Simulation summary

Compound & Symmetry & Case & Functional & Remark & Theoretical band gap E$_g$ [eV] & measured \\
\hline
ZnPtTaLi & #216 & - & LDA & - & 0.82 & - \\
PtZrS$_4$ & #10 & +0.5% uniaxial strain along [001] & rSCAN & - & 0.90 & - \\
Al$_2$InLuO$_6$ & #123 & on the lattice of LuBiAl2O6 & HISS & - & 1.47 & - \\
PdScLiGe & #215 & -1.5% biaxial strain in the (111) plane & HSE06 & - & 0.00 & - \\
Co$_2$BaF$_6$ & #162 & - & r2SCAN & - & 1.86 & - \\
NaCdF3 & R3c & +1% uniaxial strain along [11-20] & HSE06 & - & 5.51 & - \\
alpha-molybdenum(IV) telluride & - & +1.5% biaxial strain in the (11-20) plane, other dimensions held & HISS & - & 1.29 & unstrained MoTe2 (2H, P63/mmc): band gap = 0.88 eV (300 K, infrared measurement at ambient conditions) \\
Sn$_5$STe$_4$ & #44 & +3% biaxial strain in the (100) plane, other dimensions held & HSE06 & - & 0.46 & - \\
Pd$_2$Ir & #139 & at 4 GPa & vdW-DF & - & 0.00 & - \\
zirconium titanate & #13 & -3% biaxial strain in the (010) plane & mBJ & - & 4.07 & unstrained ZrTiO4 (alloy, Pbcn): band gap = 3.65 eV (diffuse reflectance at room temperature) \\
beta-moly disilicide & #180 & -0.5% uniaxial strain along [11-20] & LDA & doubtful: the gap is so narrow that the bands may be crossed or inverted & 0.02 & - \\
NbMnCdZnO$_6$ & #1 & no spin & r2SCAN+rVV10 & - & 0.00 & - \\